Computed values

We ran PBE on Ba$_{2}$RuPbO$_{6}$ [P4/mmm, #123] and found that its net magnetization is 0.29 μB/atom. When a sheet of Cd3Pb2SiCl18 is calculated with r2SCAN, the formation energy is -1.07 eV atom⁻¹. When Ir$_{8}$GeSi$_{7}$ [Cm, #8] is calculated with PBEsol, the formation energy is -0.68 eV atom⁻¹. We ran PBEsol on Ga$_{3}$AlN$_{4}$ [P3m1, #156] (under 10 GPa) and found that its (V − V$_{0}$)/V$_{0}$ is -4.598 %. We ran PBE on NiCoAl$_{2}$ [P4/mmm, #123] (with the lattice vectors of RhCoAl$_{2}$) and found that its net magnetization is 0.15 μB/atom. We ran PBE on Dy3MnAlS7 [P6_3, hexagonal] and found that its formation energy is -1.87 eV atom⁻¹. We ran PBE on Fe$_{2}$Pt$_{2}$Pd$_{3}$ [I4/mmm, #139] and found that its net magnetization is 1.01 μB/atom. We ran HSE06@PBE on PbSnSeTe [R3m, #160] and found that its calculated direct band gap is 0.163 eV. We ran HSE06@PBE on cubic sodium thioantimonate (applied [001]–[110] shear of +4.5%) and found that its calculated VBM–CBM gap is 2.96 eV. When LaGdW$_{2}$N$_{6}$ [Amm2, #38] is calculated with PBE+U, the maximum local spin moment is 6.850 Bohr magnetons. We ran PBEsol on BaMn$_{2}$Sb$_{2}$ [I4/mmm, #139] (-1.2% [110] uniaxial strain) (remark: not the ground state) and found that its cell volume per atom is 24.7 A^3/atom. We ran PBE+D3 on In$_{2}$Ga$_{3}$Sb$_{5}$ [C2, #5] and found that its formation energy is -0.15 eV atom⁻¹. We ran PBE0@PBE on CdZn$_{4}$SSe$_{4}$ [Imm2, #44] and found that its calculated direct band gap is 2.889 eV. We ran r2SCAN on MoCoGe [P$\bar{6}$2m, #189] (remark: doubtful: it includes the strain energy of another functional's geometry) and found that its formation energy is -0.08 eV atom⁻¹. We ran PBEsol on VCoSi [F-43m] (remark: doubtful) and found that its ε(0) is 42.5. When InAl$_{2}$Sb$_{3}$ [P3m1, #156] is calculated with PBE, the cell volume per atom is 32.1 A^3/atom. We ran PBEsol on a sheet of TaWSe4 (+1.5% biaxial strain in its plane) and found that its mean nearest-neighbor separation is 2.551 Å, its height difference Δz between the highest and lowest atoms is 3.328 Å, its minimum distance from W to its nearest neighbors is 2.544 Å and its distance from W to its farthest first-shell neighbor is 2.550 Å. We ran PBEsol on B$_{5}$NP$_{2}$As$_{2}$ [R3m, #160] and found that its formation energy is -0.11 eV atom⁻¹. We ran PBE on ScIn$_{2}$GaO$_{6}$ [R3, #146] (-2% biaxial strain parallel to (0001)) and found that its m$_{e}$* is 0.28 m₀. When Zn2SSe [P-4m2] is calculated with PBEsol, the ΔE (vs. P3m1 phase) is -5.76 meV atom⁻¹. We ran PBE+U on SrY2FeO5 [P4/mbm] and found that its cell volume per atom is 13.6 A^3/atom. We ran PBE on LaNi$_{3}$Sn$_{2}$ [P6/mmm, #191] and found that its calculated VBM–CBM gap is 0.00 eV. When InGaAlP$_{3}$ [Cm, #8] (-0.8% biaxial strain parallel to (100)) is calculated with GFN1-xTB (tight binding), the cell volume per atom is 22.8 A^3/atom. When SnSiO$_{4}$ [Cmmm, #65] (-1% biaxial strain parallel to (001)) is calculated with PET-OMat-S (machine-learned potential), the energy difference ΔE with respect to the unstrained lattice is 2.467 meV atom⁻¹ and the average in-plane stress (tensile positive) is -3.943 GPa. When alpha-molybdenum digermanide is calculated with r2SCAN (remark: doubtful: it includes the strain energy of another functional's geometry), the formation energy is -0.14 eV atom⁻¹. We ran PET-OMat-S (machine-learned potential) on Ta$_{3}$Mo$_{3}$C$_{4}$ [P3m1, #156] (-0.8% biaxial strain parallel to (0001)) and found that its energy difference ΔE with respect to the unstrained lattice is 2.346 meV atom⁻¹ and its average in-plane stress (tensile positive) is -3.828 GPa. When Nb$_{4}$AsP$_{3}$ [C2, #5] (+2.4% [010] uniaxial strain, lateral dimensions fixed) is calculated with PBE (remark: doubtful), the density of states within about 0.2 eV of the Fermi energy is 0.151 states/eV per atom. When Pb$_{2}$SeTe [R$\bar{3}$m, #166] is calculated with WC, the calculated VBM–CBM gap is 0.54 eV. Measurements on PbSe0.5Te0.5 (alloy, Fm-3m) find a band gap of 0.3 eV (300 K, optical gap). When fcc Fe [Fm-3m] is calculated with PBE (remark: not the ground state), the net magnetization is 1.05 μB/atom. As measured, Fe (fcc, Fm-3m) has a saturation moment per atom of 2.5 μB (film, metastable fcc, epitaxial, high-spin, lattice constant 3.65 A). We ran revTPSS on HfMoC$_{2}$ [P4/mmm, #123] (with the lattice vectors of HfTiC$_{2}$) and found that its density of states within about 0.2 eV of the Fermi energy is 0.398 states/eV per atom and its mean magnitude of the group velocity on the Fermi surface is 6.659 10⁵ m/s. We ran PBEsol on GaAl$_{3}$O$_{6}$ [R3, #146] (applied [11$\bar{2}$0]–[0001] shear of +5.4%) and found that its calculated VBM–CBM gap is 4.71 eV. As measured, GaAl3O6 (alloy, R-3c) has a band gap of 7.88 eV (film, XPS energy-loss onset). We ran LDA on KAg$_{2}$Cl$_{3}$ [Immm, #71] (with the lattice vectors of KNa$_{2}$Cl$_{3}$) and found that its calculated VBM–CBM gap is 1.63 eV.